Calculated properties

compound  symmetry  theory  remark  result  measured
Pd8Ge3Si5  Cm  PBE  -  density of states within about 0.4 eV of the Fermi level 0.267 states/eV per atom  -
Ni3PtCo3W  P-4m2  PBEsol  -  formation energy -0.05 eV per atom  -
WCrNb2Ta2N6  P-6  PBE  doubtful  density 10.88 g/cm³; mean distance to the nearest neighbour 2.066 Å; lattice constant a 5.160 Å; lattice constant c 5.741 Å; mean distance from the Cr site to its 6 nearest neighbours 2.104 Å  -
As2Te3  C2/m  PBE+D3(BJ)  without LO-TO splitting  highest zone-center phonon frequency 190 cm⁻¹  highest zone-centre phonon 200 cm⁻¹ (alpha, monoclinic, powder, 300 K, Raman spectroscopy)